DFT results

1. Ba2YIrO6 in Fm-3m: r2SCAN meta-GGA volume per atom 14.6 Å³/atom
2. AuTiF6 in Cmmm: r2SCAN meta-GGA largest atomic magnetic moment 0.60 μ_B, net magnetization 0.00 T, ferromagnetic stabilization energy relative to the lowest competing magnetic order -20 meV per magnetic atom
3. TlGeTe2 in C2/m: r²SCAN+rVV10 shear modulus 12 GPa, modulus of elasticity in tension 30 GPa
4. Nb5C3Te4 in P-3m1: GGA-PBE volume per atom 20.2 Å³/atom
5. rhombohedral K₃P₇ in R3c: HSE06 hybrid DFT calculated band gap Eg 2.97 eV
6. BaCuSF in P4/nmm: HSE06 hybrid DFT magnetic moment 0.00 μB per atom
7. spinel Ag₂WO₄: HSE06 hybrid DFT calculated min. direct gap 3.36 eV, mass density 7.32 g/cm3, energy relative to the most stable decomposition products 8 meV atom⁻¹ [experimental value: band gap = 3.21 eV (powder, diffuse reflectance); Ag2WO4 (high-temperature, Pnn2): density = 7.88 g/cm³]
8. half-Heusler VRuSb: r²SCAN+rVV10 magnetic moment 0.00 μB per atom
9. CaZn2As2 in P-3m1: r²SCAN+rVV10 volume per atom 20.5 Å³/atom [experimental value: volume = 21.03 Å³/atom (diffraction)]
10. HgSc2Se4 in P-1: r²SCAN+rVV10 magnetic moment 0.00 μB per atom
11. tetragonal UCuP₂ in I4/mmm: r2SCAN meta-GGA volume per atom 17.1 Å³/atom
12. tetragonal Th₂Te₅ in P4₂/nmc: r²SCAN+rVV10 enthalpy of formation -1.25 eV per atom
13. AcGe in Cmcm, element: F: r2SCAN meta-GGA average binding energy Eb of F in the voids of the host lattice 5.90 eV per atom, volumetric swelling on fluorine uptake 4.6 %, moles of F atoms taken up per mole of host formula units 0.5, energy above the convex hull of competing phases when fully loaded with fluorine -3 meV atom⁻¹
14. chalcopyrite CuAlTe₂: HSE06 with spin-orbit coupling minimum direct gap minus fundamental gap from HSE06 with spin-orbit coupling 0.02 eV, HSE06 energy gap without minus with spin-orbit interaction 0.23 eV
15. orthorhombic Fe₃O₂F₅ in Cmmm: r²SCAN+U volume per atom 13.2 Å³/atom
16. Ruddlesden-Popper Sr₃Hf₂O₇ in Cmc2₁: HSE06 hybrid DFT enthalpy of formation -3.34 eV per atom